Simulation summary

Ni4TeS3 [No. 6] (+1.5% [100] uniaxial strain, lateral dimensions fixed) was studied in rVV10, where its calculated band gap equals 0.00 eV. Within AM05, Ba4Hf3SnO12 [No. 123] is found to have a calculated band gap of 2.83 eV. Zn4NiAu [No. 123] (at the lattice parameters of Pt4NiAu) was studied in PBEsol, where its calculated band gap equals 0.00 eV. rock-salt calcium monotelluride (pressurized to 1.5 GPa) was studied in QSGW, where its calculated band gap equals 3.15 eV. Measurements on CaTe (Fm-3m) at ambient pressure find an optical gap of 4.1 eV. CsO2Cl [C2/c] was studied in HSE06, where its calculated band gap equals 4.60 eV. Na2MgHgF6 [R3] (+0.5% uniaxial strain along [1-100]) was studied in HSEsol, where its calculated band gap equals 4.91 eV. Within HSE03, Ga2SeTe2 [R-3m] is found to have a calculated band gap of 0.00 eV. In experiments on Ga2SeTe2 (defect zincblende, vacancies without long-range order, F-43m), the band gap is 1.27 eV (optical transmission and reflectance). Within SCAN0, zinc-blende cadmium(II) sulfide [No. 216] (+6.75% shear, axes [001] and [110]) is found to have a calculated band gap of 2.82 eV. In the lab, unstrained CdS (sphalerite, F-43m) shows a band gap of 2.42 eV (298 K). RbSnInBr4Cl2 [C2] (-0.8% biaxial strain in the (001) plane) was studied in r2SCANh, where its calculated band gap equals 3.08 eV. CdIn2SnO6 [No. 146] (uniaxial strain ε = +1.5% along [1-100]) was studied in HSE06, where its calculated band gap equals 2.52 eV. Within AM05, Mn2NiPt9 [P-3m1] (+0.8% biaxial strain in the (0001) plane) is found to have a calculated band gap of 0.00 eV. Within r2SCAN, Be [P63/mmc] (+5.4% shear strain between [0001] and [11-20]) is found to have a calculated band gap of 0.00 eV. Measurements on unstrained Be (P63/mmc) find a band gap of 0 eV (a metal, no gap). HfAuCu4 [No. 216] was studied in r2SCAN, where its calculated band gap equals 0.00 eV. Within r2SCAN0, LaTeF [No. 187] is found to have a calculated band gap of 2.32 eV. Sn3SiGe4 [No. 8] (pressurized to 2 GPa) was studied in r2SCAN-L, where its calculated band gap equals 0.00 eV. Within DSH, Cd2Zn3S2Se3 [No. 160] (+2% (11-20) biaxial strain) is found to have a calculated band gap of 1.76 eV. Within HISS, InGa3As4 [Pmm2] (+1% biaxial strain in the (010) plane) is found to have a calculated band gap of 1.29 eV. When In0.25Ga0.75As (alloy, F-43m) is measured, the band gap is 1.18 eV (film, strained on GaAs, optical measurement). Within RS-DDH, Mg2HgZnTe2Se2 [Pmm2] is found to have a calculated band gap of 1.90 eV. NaAlBiH [No. 186] was studied in vdW-DF-cx, where its calculated band gap equals 0.87 eV. SiGe4C [I-4m2] (at 3 GPa) was studied in SCAN, where its calculated band gap equals 0.00 eV. TiNbTaC3 [Imm2] was studied in HSEsol, where its calculated band gap equals 0.00 eV. Within MVS, AlB3P4 [Cm] is found to have a calculated band gap of 0.81 eV. Zr2NbC2N [I4/mmm] was studied in HISS, where its calculated band gap equals 0.00 eV. Within HSE06, Ca2SnSe2S [No. 44] is found to have a calculated band gap of 1.76 eV.